[r2SCAN] sulvanite Cu3NbSe4 [P-43m]: calculated least direct gap = 1.98 eV [experiment: smallest direct gap 2.45 eV (powder, optical absorption)]
[r2SCAN] melilite-type Ba2ZnGe2O7: calculated least direct gap = 3.97 eV
[HSE06] Bi2HgTiO6 [R3]: calculated least direct gap = 3.40 eV
[HSE06] PbS2O6F2 [P-3]: calculated least direct gap = 5.83 eV
[HSE06] AcB3O6 [C2/c]: calculated least direct gap = 7.21 eV
[r2SCAN+rVV10] MgBr2 [P-3m1]: calculated least direct gap = 5.12 eV [experiment: band gap 8.2 eV]
[HSE06] Ca2PdH4 [I4/mmm]: calculated least direct gap = 1.23 eV
[HSE06] Cd2Al2S5 [P-4]: calculated least direct gap = 3.39 eV
[HSE06] Ra2ZnN2 [I4/mmm]: calculated least direct gap = 1.14 eV
[HSE06] BaSrScAlPo5 [Cmc21]: calculated least direct gap = 1.36 eV
[HSE06] GaAlO3 [Pna21]: calculated least direct gap = 5.46 eV [experiment: GaAlO3 (alloy, R-3c): band gap 6.45 eV (film, XPS energy-loss onset)]
[HSE06] scheelite lithium yttrium tetrafluoride: calculated least direct gap = 10.34 eV [experiment: band gap 10.3 eV (scheelite, single crystal)]
[r2SCAN] TlCuSc2Se4 [R3m]: calculated least direct gap = 1.53 eV
[HSE06] CuTe2Cl [P21/c]: calculated least direct gap = 1.58 eV
[HSE06] TlGaF6 [R-3]: calculated least direct gap = 5.09 eV
[r2SCAN+U] KCuMn2O6 [P-31m]: calculated least direct gap = 1.93 eV
[HSE06] NiScThN3 [Imm2]: calculated least direct gap = 0.97 eV
[r2SCAN] Ra2BaZrO5 [P4/mmm]: calculated least direct gap = 3.08 eV
[r2SCAN] (H3O)Br [R3m]: calculated least direct gap = 5.04 eV
[HSE06] Ra2Ca(O2)3 [C2/c]: calculated least direct gap = 3.90 eV
[HSE06] RbI2 [P21/c]: calculated least direct gap = 2.37 eV
[HSE06] LiGaSnS4 [I-4]: calculated least direct gap = 3.40 eV
[r2SCAN+rVV10] TaO2Cl (tantalum dioxide chloride) [Cmcm]: calculated least direct gap = 2.70 eV
[HSE06] Tl2Cd2O3 [C2/m]: calculated least direct gap = 1.87 eV